We ran r2SCAN0 on tetragonal In2GaAlAs4 (space group I-4, no. 82) (on the lattice of In2GaAlP4) and found that its calculated minimum direct energy gap is 2.786 eV.
We ran optPBE-vdW on monoclinic ScNbO4 (space group C2/c, no. 15) and found that its softest optical mode frequency at q = 0 (negative if unstable) is 123.2 cm-1.
We ran DFT (LDA) on cubic InN (space group F-43m, no. 216) (at 5 GPa) and found that its volume is 14.8 Å3/atom. Measurements on InN (P63mc) at ambient pressure find a volume of 15.39 Å³/atom (diffraction).
When monoclinic Mg4InGaSb2N8 (space group Pm, no. 6) is calculated with r2SCAN+D3(BJ) (remark: doubtful: it includes the strain energy of another functional's geometry), the enthalpy of mixing ΔH_mix from the Pmn21 end members Mg2InSbN4 and Mg2GaSbN4 is 8.543 meV per atom.
When InAl2BN4 (space group P-42m) (at 5 GPa) is calculated with DFT (r2SCAN), the softest optical mode frequency at q = 0 (negative if unstable) is 216.2 cm-1, the average lattice thermal conductivity at 300 K is 52.77 W/m·K, the κ_lat ⊥ c at 300 K is 55.87 W/m·K, the κ_ph ∥ c at 300 K is 46.56 W/m·K and the average lattice thermal conductivity of the isotopically pure crystal at 300 K is 53.27 W/m·K.
When Zn2SiO4-III is calculated with DFT (r2SCAN), the largest O–ligand distance in the first coordination shell is 1.633 Å.
When orthorhombic Hf2TiFe6Sn3 (space group Immm, no. 71) is calculated with MVS, the density of states within about 0.4 eV of the Fermi energy is 0.495 states/eV per atom.
When orthorhombic PbSnTe2 (space group Pmmn, no. 59) is calculated with revM06, the calculated minimum direct energy gap is 2.133 eV.
When orthorhombic Zr3GeO8 (space group Pmmm, no. 47) is calculated with hybrid DFT (HSE06), the E_f is -3.00 eV atom⁻¹.
We ran SevenNet-0 (machine-learned potential) on hexagonal ZrO (remark: without LO-TO splitting) and found that its highest Γ-point phonon frequency is 521 cm-1.
When tetragonal Ti2NbMoN2 (space group P4mm, no. 99) is calculated with r2SCAN+D3(BJ), the density of states within about 0.4 eV of the Fermi energy is 0.503 states/eV per atom.
When monoclinic TiP4 (space group C2/m, no. 12) is calculated with PET-OMat-S (machine-learned potential), the bulk modulus K is 90 GPa.
We ran PBE0-1/3 on orthorhombic ZrSn2C3 (space group Imm2, no. 44) (remark: without LO-TO splitting) and found that its highest Γ-point phonon frequency is 669 cm-1.
When rhombohedral InBiO2 (space group R-3m, no. 166) is calculated with SG4, the density of states within about 0.2 eV of the Fermi energy is 0.148 states/eV per atom.
When tetragonal WRuPtNi (space group I-4m2, no. 119) is calculated with DFT (r2SCAN), the E_f is -0.15 eV atom⁻¹.
We ran DFT-PBEsol on tetragonal CrMoNi8 (space group P4/m, no. 83) and found that its calculated band gap E_g is 0.00 eV.
When Mg2CdZnTe4 (space group Pmm2) (+3.38% shear strain between [010] and [100]) is calculated with r2SCAN+D3(BJ)-ATM (remark: without LO-TO splitting), the highest Γ-point phonon frequency is 270 cm-1.
We ran DFT (r2SCAN) on CaHf2Ir2 (space group Fmmm) and found that its lattice parameter along the a axis is 6.281 Å, its cell parameter along the b axis is 6.284 Å, its lattice constant c is 11.12 Å, its volumetric mass density is 11.83 g/cm^3, its ⟨d_NN⟩ is 2.783 Å and its average distance d_avg from Hf to the 4 nearest atoms is 2.672 Å.
When trigonal Pt5Se6Te4 (space group P3m1, no. 156) is calculated with r2SCAN+D3(BJ) (remark: without LO-TO splitting), the highest Γ-point phonon frequency is 208 cm-1.
When hexagonal Hf2SiO (space group P6_3/mmc, no. 194) is calculated with hybrid DFT (HSE06), the softest optical mode frequency at q = 0 (negative if unstable) is 59.72 cm-1.
We ran DFT-PBEsol on BaPdSiGe2 (space group I4mm) (+2% biaxial strain in the (100) plane) (remark: without LO-TO splitting) and found that its highest Γ-point phonon frequency is 276 cm-1.
We ran hybrid DFT (HSE06) on orthorhombic Pt2PdGe (space group Fmmm, no. 69) and found that its volume is 15.0 Å3/atom.
When SnO2 (space group P42/nmc) is calculated with r2SCAN+D3(BJ), the largest normal-mode wavenumber at the simulation cell's Brillouin-zone center is 742.0 cm-1.
When monoclinic V2Cu (space group P2_1/m, no. 11) is calculated with OFR2, the density of states within about 0.2 eV of the Fermi energy is 1.053 states/eV per atom.